Calculated properties

thortveitite-type yttrium disilicate; PET-OMat-S+D3(BJ) (machine-learned potential); lowest zone-centre optic mode frequency (negative when imaginary) 110.0 1/cm
ordered W<sub>0.5</sub>Mo<sub>0.5</sub>Si<sub>2</sub> (#67); DFT-PBE; atomic volume 14 Å³/atom
Te (tellurium) (#221), started as R-3m; r2SCAN+D4; average DOS within approximately ±0.2 eV of the Fermi level 0.530 states/eV per atom; mean Fermi velocity ⟨v<sub>F</sub>⟩ 16.51 10⁵ m/s; relative energy vs. the C2/m polymorph 0.00 meV per atom
Mn<sub>3</sub>NiN (manganese nickel nitride) (#221), +1.5% uniaxial strain along [001]; DFT-PBE; average DOS within approximately ±0.2 eV of the Fermi level 0.942 states/eV per atom; spin polarisation near the Fermi level -5.42 %; largest single-site spin moment (m<sub>max</sub>) 2.430 Bohr magnetons
ordered PtGe<sub>0.125</sub>Si<sub>0.875</sub> (#6), -3% uniaxial strain along [001]; DFT-PBEsol; longest center-to-vertex distance in the Ge coordination polyhedron 2.875 Å; average strain perpendicular to the loading direction 1.015 %
ordered WS<sub>1.5</sub>Se<sub>0.5</sub> (#164), +1.2% biaxial strain in the (0001) plane; PBE+D3(BJ); relative change in the (0001) interplanar spacing -0.400 %
O6 Si2 Ti1 (#21), -2.4% uniaxial strain along [010], other dimensions held; HSEsol; calculated bandgap energy 6.0 eV
ZnAl<sub>2</sub>Se<sub>4</sub> (zinc aluminum selenide) (#39); PET-OMAD-S (machine-learned potential); ΔE<sub>f</sub> -0.8 eV per atom
PbO (lead(II) oxide) (#31), on the lattice of SnO; rev-vdW-DF2; harmonic mean of the directional hole effective masses 2.456 mₑ
Bi1 Sb3 Se3 Te3 (#160); rVV10 (remark: doubtful: it includes the strain energy of another functional's geometry); ΔE<sub>f</sub> -0.2 eV per atom
GaTe (gallium telluride), free-standing 2D crystal; DFT (r2SCAN); ionisation energy 5.5 eV
monoclinic zirconia, +1.5% biaxial strain in the (001) plane; PET-OMAD-S (machine-learned potential); strain-induced change in total energy 6.099 meV per atom; mean in-plane stress (negative in compression) 5.568 GPa
Ir1 Ni1 (#166); DFT-PBEsol; atomic volume 12 Å³/atom
Al1 In1 O3 (#160), on the lattice of GaAlO3; PBE+D3(BJ); calculated bandgap energy 0.7 eV
Mo1 S4 Zr1 (#187); SCAN (remark: doubtful); average DOS within approximately ±0.2 eV of the Fermi level 0.112 states/eV per atom
Ba1 Ca1 Hf2 O6 (#123), on the lattice of BaSrHf2O6; DFT (r2SCAN); calculated bandgap energy 4.2 eV
La1 O6 Rb1 Sn2 (#123); PBEsol+D3 (remark: doubtful: it includes the strain energy of another functional's geometry); ΔE<sub>f</sub> -2.3 eV per atom
Al1 Mn1 Ru6 (#123), on the lattice of MnNi6Al; DFT-PBE; nearest-neighbor distance averaged over all atoms 2.498 Å; mean distance between the ruthenium site and the 12 closest atoms 2.523 Å
Ge1 Hf2 O8 Zr1 (#10), -1% biaxial strain in the (001) plane; TPSS; calculated min. direct gap 2.813 eV
As1 Nb1 P1 Ta1 (#44), +2.25% shear strain between [001] and [010]; DFT-PBEsol (remark: doubtful); average DOS within approximately ±0.2 eV of the Fermi level 0.143 states/eV per atom
Al1 Ga5 N6 (#8), +1.5% biaxial strain in the (100) plane; PBEsol+D3(BJ); calculated min. direct gap 1.859 eV
WO3 (P-421m), -1.2% biaxial strain in the (001) plane; DFT (r2SCAN); lattice constant a 7.500 Å; c 3.955 Å; volumetric mass density 6.923 g/cm^3; nearest-neighbor distance averaged over all atoms 1.797 Å; shortest bond length from O to its first coordination sphere 1.759 Å; longest center-to-vertex distance in the O coordination polyhedron 1.960 Å; vs observed: unstrained WO3 (P21/c): density 7.29 g/cm³ (298 K)
ordered Sn<sub>0.25</sub>Ge<sub>0.125</sub>Si<sub>0.625</sub> (#35); DFT-PBEsol; atomic volume 24 Å³/atom
In1 La2 O6 Sc1 (#14); DFT-PBE; atomic volume 14 Å³/atom
Cu1 La1 S4 Y1 (#107); DFT (LDA); average DOS within approximately ±0.2 eV of the Fermi level 0.160 states/eV per atom
Hf1 O6 Sr2 Ti1 (#38), -3% uniaxial strain along [010]; DFT-PBE (remark: doubtful); harmonic mean of the directional hole effective masses 1.520 mₑ
K1 Na1 Se1 (#216); DFT-PBEsol; ΔE<sub>f</sub> -1.0 eV per atom
YNbO4 (P21/c); DFT-PBEsol; atomic volume 13 Å³/atom; vs observed: YNbO4 (C2/c): volume 12.36 Å³/atom (diffraction)
ordered Sn<sub>0.25</sub>Si<sub>0.75</sub>O<sub>2</sub> (#156); DFT (LDA); calculated bandgap energy 3.6 eV
N5 Nb2 Ti2 Zr1 (#160), -3.6% uniaxial strain along [0001]; DFT (r2SCAN) (remark: doubtful: the k-mesh, or the interpolation on it, may be too coarse); average DOS within approximately ±0.2 eV of the Fermi level 0.414 states/eV per atom
WSi3O8 (C2), +1% uniaxial strain along [001]; HSE06@PBE; calculated min. direct gap 2.807 eV
Nb1 O4 Ti1 (#65), -3% biaxial strain in the (100) plane; PET-OMAD-S (machine-learned potential); atomic volume 10 Å³/atom